Within r2SCAN+rVV10, BiInSe3 (P21/m, monoclinic) is found to have a magnetic moment of 0.00 μB per atom.

zinc-blende MgS was studied in DFT-r2SCAN, where its calculated min. direct gap equals 4.12 eV.

Within DFT-r2SCAN, YPdGa (Pnma, orthorhombic) is found to have a bulk modulus B0 of 104 GPa.

Ti2ZnB2 (Cmmm) was studied in DFT-r2SCAN, where its V/N equals 11.1 Å3/atom.

Within DFT-r2SCAN, Na2Zn2Si2O7 (C2221, orthorhombic) is found to have a bulk modulus B0 of 77 GPa.

Within DFT-r2SCAN, Li2Ta4O11 (R-3c, rhombohedral) is found to have a G-modulus of 53 GPa and an elastic modulus (E) of 143 GPa.

Within DFT-r2SCAN, a (101)-oriented LaNb7O12 surface (P21/c, monoclinic) is found to have a surface energy γ of 1.54 J m⁻².

NaFeF3 (Cmcm, orthorhombic) was studied in r2SCAN+U, where its V/N equals 11.7 Å3/atom. When it is measured, the volume is 11.95 Å³/atom (300 K, diffraction).

Within DFT-HSE06, AlTiNbO6 (Pc, monoclinic) is found to have a calculated min. direct gap of 3.78 eV.

Within DFT-r2SCAN, BaNb7O9 (P4/mmm, tetragonal) is found to have a magnetic moment of 0.00 μB per atom.

Within DFT-r2SCAN, Zr6Ru7Ga16 (Fm-3m, cubic) is found to have a V/N of 16.1 Å3/atom.

TiCu4Al (P3m1, trigonal) was studied in DFT-r2SCAN, where its V/N equals 12.7 Å3/atom.

Within rev-vdW-DF2, HfTe5 (Cmcm) is found to have a magnetic moment of 0.00 μB per atom.

Within DFT-r2SCAN, Sb2O3 (Pccn, orthorhombic) is found to have a magnetic moment of 0.00 μB per atom.

Zr5TiN6 (P63/mcm) was studied in DFT-r2SCAN, where its formation energy equals -1.92 eV atom⁻¹.

Cu2Mn3O8 (C2/m, monoclinic) was studied in DFT-HSE06, where its maximum on-site magnetic moment equals 2.59 Bohr magnetons, its magnetic polarization J equals 0.62 T and its energy by which FM order is favored over the best competing order equals -23 meV per magnetic atom.